First-principles data

Task: estimate the LDA result for NiCN$_{2}$ (Cmcm).
Answer: largest spin moment on one atom 0.672 μB

Q: What does HISS give for Cd$_{2}$MnSe$_{3}$ (P6$_{3}$mc) (with the lattice vectors of Cd$_{2}$MnS$_{3}$)?
A: The largest spin moment on one atom is 4.524 μB.

Measurements on unstrained MnS2 (Pa-3) find an ordered moment of 5 μB (for Mn, 4.2 K).
Q: What does rVV10 give for MnS$_{2}$ (R$\bar{3}$m) ((0001) plane strained biaxially by +3.6%, remaining dimensions unchanged)?
A: The largest spin moment on one atom is 2.966 μB, the energy relative to the unstrained cell is 19.58 meV/atom and the mean in-plane stress, positive in tension is 4.313 GPa.

Q: What does r2SCAN+rVV10 give for MnHfBr$_{6}$ (R$\bar{3}$)?
A: The largest spin moment on one atom is 4.587 μB.

In the lab, Cr2O3 (R-3c) shows an ordered moment of 2.8 μB (corundum, for Cr, neutron diffraction).
Task: estimate the r²SCAN result for Cr2O3 (R-3c) (remark: not the ground state).
Answer: largest spin moment on one atom 2.615 μB

Q: What does r²SCAN give for MnHfO3 (R-3) (on the lattice of MnPtO3)?
A: The largest spin moment on one atom is 4.269 μB.

Task: estimate the HSE06 result for CdNiC$_{2}$O$_{6}$ (R$\bar{3}$) (biaxially strained by -2% in the (0001) plane).
Answer: largest spin moment on one atom 1.769 μB, energy relative to the unstrained cell 6.321 meV/atom and mean in-plane stress, positive in tension -4.962 GPa

Measurements on MnGeO3 (R-3) find an ordered moment of 4.6 μB (for Mn, at 4.2 K, by neutron diffraction, on a powder).
Task: estimate the optB88-vdW result for MnGeO$_{3}$ ilmenite.
Answer: largest spin moment on one atom 4.378 μB

In the lab, RuBr3 (BiI3-type honeycomb, R-3) shows an ordered moment of 0.74 μB (for Ru, 3 K, neutron powder diffraction).
Task: estimate the WC result for RuBr3 (C2/m).
Answer: largest spin moment on one atom 0.697 μB

Q: What does LDA give for VInBiF$_{6}$ (P3)?
A: The largest spin moment on one atom is 2.939 μB.

Q: What does vdW-DF2 give for Mg$_{4}$MnSe$_{2}$Te$_{3}$ (Imm2) (remark: not the ground state)?
A: The largest spin moment on one atom is 4.218 μB.

Task: estimate the r²SCAN result for NaLi$_{2}$MoF$_{6}$ (R$\bar{3}$) ([0001] axis strained uniaxially by -3%).
Answer: largest spin moment on one atom 1.985 μB, energy relative to the unstrained cell 2.513 meV/atom and uniaxial stress, positive in tension -2.115 GPa